Simulation summary

Task: estimate the HSE06@PBE result for m-hafnium oxide ((010)-plane biaxial strain: +0.5%).
Answer: calculated minimum vertical band gap 5.938 eV
When unstrained HfO2 (monoclinic, P21/c) is measured, the smallest direct gap is 5.61 eV (powder, 300 K, diffuse reflectance).